formula, space group, case, theory, remark, result, experiment
Hf₂P₃Pd₃, "Pnma, no. 62", -, DFT (PBEsol), -, rigidity modulus 46 GPa; Young's modulus (Y) 125 GPa, -
AgCdInS₃, "Cm, no. 8", -, PBEsol-1/2, -, offset of the smallest direct gap above the band gap calculated with PBEsol-1/2 0.00 eV, -
SiSe (silicon monoselenide), "P2₁/c, no. 14", "temperature: 600, bands: hse06, carriers: holes, doping: 19", r2SCAN's bands fitted to HSE06's (with spin-orbit coupling), -, bandgap of the input band structure (HSE06 with SOC) 1.00 eV, -
YbRu, Pm-3m, -, r2SCAN meta-GGA, -, ΔEf -0.04 eV/atom, -
CrMn₂O₆Sb, "R3, no. 146", temperature: 300, Boltzmann equation in r2SCAN, without scattering by spins, "average κL (r2SCAN, 300 K) 8.31 W m-1 K-1; lattice thermal conductivity along the least conductive direction at room temperature (BTE, r2SCAN) 5.92 W m-1 K-1; lattice thermal conductivity anisotropy ratio κ_max/κ_min at room temperature (BTE, r2SCAN) 1.60", -
GaTe (gallium telluride), "P6₃/mmc, no. 194", -, HSE06 hybrid DFT, -, ΔEf -0.46 eV/atom, "GaTe (C2/m): formation enthalpy -78 kJ/mol (298 K, calorimetry)"
O₅Sc₂Sn, "Amm2, no. 38", -, r2SCAN meta-GGA, -, high-frequency dielectric constant ε∞ 3.87; minimum optical phonon frequency at q = 0 108 cm^-1; maximum zone-center phonon frequency with LO-TO splitting 814 cm^-1; mean polar phonon frequency 346 cm^-1, -
LaMn₂O₈Sr₃, "Amm2, no. 38", -, r2SCAN meta-GGA, the magnetic order is undecided, magnetic moment 0.50 Bohr magnetons per atom, -
(001)-oriented BSe₄Y₅ surface, "I4/m, no. 87", -, r2SCAN meta-GGA, -, surface energy per unit area 0.64 J/m², -
Cr₂O₄Sr, "Pmmn, no. 59", -, r2SCAN meta-GGA, -, largest site-resolved magnetic moment 2.38 Bohr magnetons; μ_0M_s 0.00 T; ferromagnetic stabilization energy relative to the lowest competing magnetic order -46 meV per magnetic atom, -
(210)-oriented Ge₂MgSc₂ surface, "P4/mbm, no. 127", -, r2SCAN meta-GGA, -, surface energy per unit area 1.42 J/m², -
Ca2Au6Si3, R-3c, (01-12) surface, r2SCAN meta-GGA, -, surface energy per unit area 0.73 J/m², -
D019 Fe₃Sn, "P6₃/mmc, no. 194", -, G₀W₀@PBEsol, -, "τe at 2 eV (G₀W₀, PBEsol starting point) 2.5 fs; electron IMFP at 2 eV from PBEsol-based G0W0 0.9 nm; electron IMFP at 5 eV from PBEsol-based G0W0 1.0 nm; inelastic lifetime τ of 2 eV holes from PBEsol-based G0W0 3.3 fs; hole inelastic mean free path at 2 eV (G0W0 on top of PBEsol) 0.4 nm; majority-to-minority electron IMFP ratio λ↑/λ↓ at 2 eV from G₀W₀ with a PBEsol starting point 11.4", -
AuGaSe2, Cc, -, rev-vdW-DF2, -, average volume per atom 24.2 A^3/atom, -
MnRuSn, "C2/m, no. 12", -, r2SCAN meta-GGA, -, rigidity modulus 57 GPa; Young's modulus (Y) 152 GPa, -
BaLaSb, I4/mmm, -, r2SCAN meta-GGA, -, average volume per atom 38.7 A^3/atom, -
NaInSi2O6, C2/c, (22-1) surface, r2SCAN+rVV10, -, surface energy per unit area 1.32 J/m², -
C₃Hf₂Ti₂, "R3̄m, no. 166", -, r2SCAN meta-GGA, the magnetic order is undecided, largest site-resolved magnetic moment 0.06 Bohr magnetons; μ_0M_s 0.03 T; modulus of the electron spin polarization P(EF) 34 %; ferromagnetic stabilization energy relative to the lowest competing magnetic order 1 meV per magnetic atom, -
(112̄1)-oriented AlFe₃Si₂ surface, "P6/mmm, no. 191", -, r2SCAN meta-GGA, -, surface energy per unit area 2.12 J/m², -
BiInS₃, "Pnma, no. 62", -, vdW-DF-cx, -, ΔEf -0.52 eV/atom, -
LuMoO4, C2/c, -, HSE06 hybrid DFT, -, calculated direct band gap 1.58 eV; calculated energy gap including spin-orbit interaction 1.51 eV, -
BiWSbO6, C2, -, HSE06 hybrid DFT, -, ΔEf -1.64 eV/atom, -
Ca3Pd2Ga2, Pbcm, -, r2SCAN meta-GGA, -, median-to-maximum ratio of the plasma frequencies along the three principal axes 0.68; solar absorptance αs (flat surface) 36 %; visible light transmittance of a film 10 nm thick 34 %; quasi-static Q_LSPR (−ε1/ε2) at 633 nm 0.66; power reflection coefficient at 633 nm 66 %; polarised reflectance contrast ΔR at 633 nm 18 points, -
Na₂Ti₆O₁₃ (sodium hexatitanate), "C2/m, no. 12", -, r2SCAN+rVV10, -, average volume per atom 12.1 A^3/atom, volume 12.20 Å³/atom (diffraction)